Calculated properties

With PBE+D3(BJ), we obtain for K6HgTe4 in P63mc (remark: doubtful: it includes the strain energy of another functional's geometry) an energy of formation of -0.93 eV per atom.
Calculations on GaAlNAs in P3m1 (-0.8% biaxial strain in the (0001) plane) with GGA-PBEsol yield a strain normal to the (0001) plane of 0.394 %.
With LAK, we obtain for ordered Ti0.5Zr0.5N in P-6m2 a density of states within about 0.2 eV of the Fermi level of 0.296 states/eV per atom and a mean Fermi velocity of 4.759 10⁵ m/s.
With DFT-LDA, we obtain for ordered Sc0.25In0.5Ga0.25N in Cm (-1.5% biaxial strain in the (001) plane) a volume of 13.6 Å³ per atom.
Calculations on ordered W0.5Mo0.5S1.5Se0.5 in P3m1 (-1.5% biaxial strain in the (0001) plane) with HSE06@PBE yield a calculated band gap of 1.25 eV.
With HSE06@PBE, we obtain for zinc-blende ZnO (+2% biaxial strain in the (111) plane) a calculated smallest direct gap of 2.221 eV. In the lab, unstrained ZnO (zinc blende, F-43m) shows a band gap of 3.27 eV.
Calculations on ordered Cd0.4Mg0.6S0.6Se0.4 in R3m with GGA-PBEsol yield a mean electron mass of 0.18 electron masses.
With rVV10, we obtain for alpha-quartz SiO2 in P3121 a volume of 12.6 Å³ per atom. Measurements on SiO2 (P3121) find a volume of 12.58 Å³/atom (diffraction).
With GGA-PBEsol, we obtain for orthorhombic ZnGeN2 a volume of 11.3 Å³ per atom. When ZnGeN2 (Pna21) is measured, the volume is 11.40 Å³/atom (diffraction).
With GGA-PBE, we obtain for YSc2InN4 in P4mm (at 2.5 GPa) a change in volume of -1.449 %.
With GGA-PBE, we obtain for GaBiO4 in P3121 a volume of 16.9 Å³ per atom.
With GGA-PBE, we obtain for cubic KBH4 in F-43m a volume of 12.6 Å³ per atom. Experiment gives KBH4 (P42/nmc) a volume of 12.01 Å³/atom (diffraction).
With GGA-PBE, we obtain for AuCu3-type LaPb3 (remark: without LO-TO splitting) a top optical phonon of 110 cm⁻¹.
Calculations on ordered In0.5Ga0.5Se0.5Te0.5 in P-6m2 with PBE+D3(BJ) yield an energy of formation of -0.35 eV per atom.
With PW91, we obtain for TaNbV2O10 in Amm2 (+3% biaxial strain in the (001) plane, other dimensions held) (remark: doubtful) a hole mass (harmonic mean over directions) of 2.281 m_e.
With HSE, we obtain for ordered In0.25Al0.75N in P3m1 (at 8 GPa) a calculated band gap of 2.66 eV.
Calculations on open-framework Si (Si24) (-0.75% biaxial strain in the (001) plane) with spline MEAM (force field) (remark: without LO-TO splitting) yield a top optical phonon of 605 cm⁻¹. Experimentally, unstrained Si (diamond, Fd-3m) has a highest zone-centre phonon of 521 cm⁻¹ (Raman scattering).
With GGA-PBEsol, we obtain for MgZn5O6 in P3m1 (+3% uniaxial strain along [1-100]) a mean electron mass of 0.17 electron masses.
With BLYP, we obtain for ZrNbNi2 in Pm a volume of 16.4 Å³ per atom.
Calculations on c-Na3SbS4 with GGA-PBEsol (remark: without LO-TO splitting) yield a top optical phonon of 370 cm⁻¹.
With r²SCAN, we obtain for TiTaRuCo5 in Pmm2 (+1% biaxial strain in the (100) plane) a density of states within about 0.2 eV of the Fermi level of 0.964 states/eV per atom, an energy relative to the unstrained cell of 2.642 meV/atom and a mean in-plane stress, positive in tension of 3.645 GPa.
With GGA-PBEsol, we obtain for CoCuAl in P3m1 a lowest optical phonon at the zone centre (negative if imaginary) of 113.3 cm⁻¹.
With PBE+U, we obtain for Bi3MnO6 in P31c a net moment of 0.40 μB per atom.
Calculations on CrVOF5 in P1 with PBE+U yield a largest spin moment on one atom of 2.880 μB.
With GFN1-xTB (tight binding), we obtain for wurtzite CuCl a lowest optical phonon at the zone centre (negative if imaginary) of 50.82 cm⁻¹.
With r²SCAN, we obtain for Rh5B4 in P63/mmc (at 10 GPa) a change in volume of -3.388 %.
Calculations on L10 AgAu in P4/mmm (+2% uniaxial strain along [100], other dimensions held) with r²SCAN yield a mean distance to the nearest neighbour of 2.885 Å, a shortest distance from Ag to its first shell of neighbours of 2.885 Å and a longest distance from Ag to its first shell of neighbours of 2.943 Å.
Calculations on ordered Sn0.25Si0.75O2 in C2 (+1% uniaxial strain along [001]) with DFT-LDA yield a longest distance from Si to its first shell of neighbours of 1.630 Å and a mean transverse strain of 0.015 %.
With MACE-MPA-0 (machine-learned potential), we obtain for Fe3NiB4 in Cm (+1% uniaxial strain along [100], other dimensions held) an energy relative to the unstrained cell of 0.756 meV/atom and a uniaxial stress, positive in tension of 3.077 GPa.
With GGA-PBE, we obtain for AgAuB4C4 in P2/m an energy of formation of 0.26 eV per atom.
With PET-MAD-S 1.6 (machine-learned potential), we obtain for ordered Sn0.5Si0.5O2 in Pc (+3% uniaxial strain along [010]) an energy relative to the unstrained cell of 1.148 meV/atom and a uniaxial stress, positive in tension of 0.791 GPa.
Calculations on TiNbCN in P4/mmm with rev-vdW-DF2 yield a density of states within about 0.2 eV of the Fermi level of 0.383 states/eV per atom, a mean Fermi velocity of 7.146 10⁵ m/s, a shear modulus (Hill average) of 195.2 GPa, a Young's modulus (Hill average) of 480.6 GPa, an elastic constant C11 of 540.9 GPa and an elastic constant C12 of 209.1 GPa. Experimentally, TiNbCN (alloy, Fm-3m) has a Young's modulus of 460 GPa (sound velocity).